First-principles data

* Mo3Ni2 (C2/m): PET-OMat-S (machine-learned potential) energy of formation 0.00 eV per atom
* Hf2S3Se (Cm), 2D sheet, 1 layer: rVV10 energy of formation -1.51 eV per atom
* A15 Nb3Sb: rSCAN energy of formation -0.35 eV per atom
* K4Na4O2I3Cl (Amm2): MACE-MPA-0 (machine-learned potential) energy of formation -1.40 eV per atom
* Ta3CN2 (R32): MACE-MPA-0 (machine-learned potential) energy of formation -0.78 eV per atom
* CaF2-type platinum dialuminide: GGA-PBE (remark: doubtful: it includes the strain energy of another functional's geometry) energy of formation -0.89 eV per atom [measured: formation enthalpy -252 kJ/mol (quoted from the de Boer and Pretorius compilations)]
* Si2Ge3C7 (Cm): GGA-PBEsol energy of formation 0.65 eV per atom
* Rb3Cr2Cl9 (P63/mmc): r²SCAN+rVV10 energy of formation -1.97 eV per atom
* yttrium oxide iodide (YOI) (P4/nmm): PBE+D3(BJ) energy of formation -2.96 eV per atom
* TiSnS2Se2 (Pm), sheet, 1 layer: PBE+D3(BJ) energy of formation -0.69 eV per atom
* 1T-titanium(IV) selenide: PBE+D3(BJ) energy of formation -1.12 eV per atom
* GaAlPN (I2_12_12_1): WC energy of formation -0.60 eV per atom
* gamma-InSe (R3m): r²SCAN+rVV10 (remark: doubtful: it includes the strain energy of another functional's geometry) energy of formation -0.65 eV per atom [measured: formation enthalpy -118 kJ/mol, or -0.6114 eV/atom (powder, 298 K, standard enthalpy from Barin's thermochemical tables)]
* CdZn2S3 (I-4m2): GGA-PBE energy of formation -0.76 eV per atom
* Sr3ZrTi2O9 (P-3m1): GGA-PBE (remark: doubtful: it includes the strain energy of another functional's geometry) energy of formation -3.16 eV per atom
* Cd3HgSTe2Se (Cm): PET-OMat-S+D3(BJ) (machine-learned potential) energy of formation -0.37 eV per atom
* Sb4Se3Te3 (C2/m): TPSS (remark: doubtful: it includes the strain energy of another functional's geometry) energy of formation -0.20 eV per atom
* ZrTi3S7O (Cm): SevenNet-0+D3(BJ) (machine-learned potential) energy of formation -1.52 eV per atom
* Si2CGe (P3m1): LDA energy of formation 0.34 eV per atom
* Sn2S3Se (Pmc2_1): PBE+D3(BJ) energy of formation -0.48 eV per atom
* VS2 (P63/mmc): GGA-PBEsol (remark: doubtful: it includes the strain energy of another functional's geometry) energy of formation -0.97 eV per atom
* Sr2ZrTiO6 (I4/m): GGA-PBE energy of formation -3.23 eV per atom
* Pb3GeTeSe3 (Cm): PET-MAD-S 1.6 (machine-learned potential) energy of formation -0.50 eV per atom
* MgAgAs-type ScAuSn: r²SCAN energy of formation -0.87 eV per atom
* PdNiSi2 (Pmn2_1): GGA-PBE energy of formation -0.47 eV per atom
* Mg3ZnTe4 (P63mc): PET-MAD-S 1.6 (machine-learned potential) energy of formation -0.95 eV per atom
* Sn5S2Se3 (R-3m): GGA-PBE energy of formation -0.43 eV per atom
* In2GaAl3P3N3 (Cm): SevenNet-0 (machine-learned potential) energy of formation -0.41 eV per atom
* In2Ga6P6SbAs (P1): r²SCAN energy of formation -0.41 eV per atom
* silicon(IV) oxide (SiO2) (P6_422): vdW-DF-cx energy of formation -2.78 eV per atom [measured: SiO2 (amorphous): formation enthalpy -903.49 kJ/mol (298.15 K)]
* CoNiAs2 (P-3m1): r²SCAN energy of formation -0.24 eV per atom
* Sn2Si3C2Ge3 (R3m): PET-MAD-S 1.6 (machine-learned potential) energy of formation 0.46 eV per atom